DFT results

| Crystal | Space group | System | Theory | Remark | Result | experimental value |
|---|---|---|---|---|---|---|
| ordered Mg₀.₅Zn₀.₅GeO₃ | R3 | - | LDA | - | formation energy -2.2 eV per atom | - |
| Na₅CuSb₂ | R3̄m | - | r²SCAN | without LO-TO splitting | highest zone-center phonon frequency 258 cm⁻¹ | - |
| CuSnTe₂ | R3̄m | - | HSE06 | doubtful: it includes the strain energy of another functional's geometry | formation energy -0.2 eV per atom | - |
| KHSe | R3m | - | optPBE-vdW | - | lowest optical phonon at the zone centre (negative if imaginary) 88.45 cm⁻¹ | - |
| high-pressure δ-V₂O₅ | - | [001]–[010] shear strain: +3% | DD-PBE0 | - | computed smallest direct gap 2.554 eV | unstrained V2O5 (Pmmn): smallest direct gap = 2.3 eV (powder, diffuse reflectance) |
| CdTiSO6 | P312 | - | evGW0@PBEsol | - | computed smallest direct gap 4.566 eV | - |
| Zn₂Ga₂O₅ | R3m | same cell size and shape as Cd₂Ga₂O₅ | r²SCAN | without LO-TO splitting | highest zone-center phonon frequency 573 cm⁻¹ | - |
| In₂GaN₃ | P3̄m1 | - | GFN1-xTB (tight binding) | - | volume 13 Å³ per atom | - |
| Hf₂TiS₅Se | Cm | +4.5% strain applied along the [100] axis | r2SCAN+D3(BJ) | without LO-TO splitting | highest zone-center phonon frequency 343 cm⁻¹ | - |
| AgP₂ | P2₁/c | (100)-plane biaxial strain: +1% | r²SCAN | - | energy relative to the unstrained cell 1.634 meV/atom; mean in-plane stress, positive in tension 1.363 GPa | - |
| Au2AgZn | P4/mmm | at 3 GPa | r²SCAN | - | volume 16 Å³ per atom | - |
| Ti₄MoPt | P4/mmm | - | PBEsol | - | computed band gap 0.0 eV | - |
| HCdOF | Pnma | - | r²SCAN | - | computed smallest direct gap 2.537 eV | - |
| TiGeO₄ | P4̄2₁m | - | r²SCAN | without LO-TO splitting | highest zone-center phonon frequency 826 cm⁻¹ | - |
| FeAl | Imma | - | HSE06 | doubtful: it relaxed to a cell whose proportions differ from the given one's by over 8% | net magnetic moment 1.3 μB per atom | - |
| Sr₂CdPbTe₄ | P2/m | - | PBEsol | without LO-TO splitting | highest zone-center phonon frequency 138 cm⁻¹ | - |